{"compound": "cubic perovskite potassium nickel trifluoride", "method": "r2SCANh", "volume per atom [Å³/atom]": 12.7}
{"compound": "hexagonal Laves phase Al2Hf", "method": "revPBE+D3", "volume per atom [Å³/atom]": 16.6}
{"compound": "rocksalt sodium chloride", "method": "revTPSS", "volume per atom [Å³/atom]": 22.6, "experiment": "volume = 22.19 Å³/atom (diffraction)"}
{"compound": "Cu3Au-type Rh3Hf", "method": "RPBE", "volume per atom [Å³/atom]": 15.7, "experiment": "volume = 14.96 Å³/atom (diffraction)"}
{"compound": "monoclinic WO3", "space_group": "P21/c", "method": "SCAN", "volume per atom [Å³/atom]": 13.2, "experiment": "volume = 13.24 Å³/atom (diffraction)"}
{"compound": "spinel cobalt chromite", "space_group": "Fd-3m", "method": "revTPSS", "volume per atom [Å³/atom]": 10.3, "experiment": "volume = 10.34 Å³/atom (diffraction)"}
{"compound": "D022 titanium trialuminide", "space_group": "I4/mmm", "method": "r2SCAN+rVV10", "volume per atom [Å³/atom]": 15.6}
{"compound": "Ca4Al6WO16", "space_group": "I-43m", "method": "r2SCAN+D4", "volume per atom [Å³/atom]": 15.1, "experiment": "volume = 14.85 Å³/atom (diffraction)"}
{"compound": "Cu3KS2", "space_group": "C2/m", "method": "optB88-vdW", "volume per atom [Å³/atom]": 18.1, "experiment": "volume = 18.23 Å³/atom (diffraction)"}
{"compound": "praseodymium aluminate", "space_group": "R-3c", "method": "PBE0", "volume per atom [Å³/atom]": 10.7, "experiment": "volume = 10.78 Å³/atom (diffraction)"}
{"compound": "xenotime-type lutetium phosphate", "method": "HSE06+D3", "volume per atom [Å³/atom]": 11.3, "experiment": "volume = 11.40 Å³/atom (diffraction)"}
{"compound": "rhombohedral indium monoselenide", "method": "GGA-PBE", "volume per atom [Å³/atom]": 33.8}